1. β-quartz SiO2, at a pressure of 4 GPa: SevenNet-0 (machine-learned potential) volume 13.6 Å³/atom; vs experiment: SiO2 (P6222) at ambient pressure: volume = 13.23 Å³/atom (diffraction)
2. L11 CoPt: DFT (PBE) volume 13.6 Å³/atom; vs experiment: CoPt (P4/mmm): volume = 13.34 Å³/atom (diffraction)